Simulation summary

Crystal	Space group	System	experiment	Method	Result
CaPdAg4	F-43m	-	-	HISS	density of states N(E) averaged over approximately EF ± 0.2 eV 0.241 states/eV per atom
Sc₃LuS₄F₄	I4mm	ε_biax = +0.75% in the (110) plane	-	r²SCAN	out-of-plane strain normal to (110) -0.690 %
InGaPBi	P3m1	-	-	SevenNet-l3i5 (machine-learned potential)	modulus of rigidity (Hill average) 19.03 GPa; VRH-averaged elastic modulus E 49.85 GPa; stiffness matrix element C11 64.05 GPa; stiffness matrix element C12 27.50 GPa; stiffness matrix element C13 29.74 GPa; stiffness matrix element C33 97.96 GPa
cubic strontium ferrate(IV)	-	ε_[001] = +1.5%, uniaxial	-	LDA+U	volume per atom 11.0 Å^3/atom
GaBiTeSe	Cm	-	-	HISS	calculated VBM–CBM gap 0.67 eV
lanthanum tantalate	I4₁/a	ε_biax = +1.2% in the (001) plane	unstrained LaTaO4 (Cmc21): volume 13.61 Å³/atom (diffraction)	HSE06	volume per atom 14.3 Å^3/atom
ordered Rb₀.₅K₀.₅BrF	Cmcm	ε_biax = +3% in the (100) plane	-	r²SCAN	elastic strain energy 6.974 meV per atom; direction-averaged in-plane stress σip (positive for tension) 1.337 GPa
TaSc₆SbO₂	Fm3̄m	-	-	PBEsol	enthalpy of formation -1.38 eV/atom
ordered MgZnSn₀.₅Si₀.₅O₄	C2/m	-	-	r2SCAN+rVV10	enthalpy of formation -2.37 eV/atom
antiperovskite Sr3SnO	Pm-3m	-1.2% biaxial strain in the (001) plane	-	N12	lowest zone-center optical phonon frequency (negative if imaginary) 87.80 cm-1
lithium gallium selenide	P4̄m2	-	-	HSE06	electron effective mass m* 0.19 m0
Pb₃Si₅	Cm	-	-	PBEsol	compression modulus 54 GPa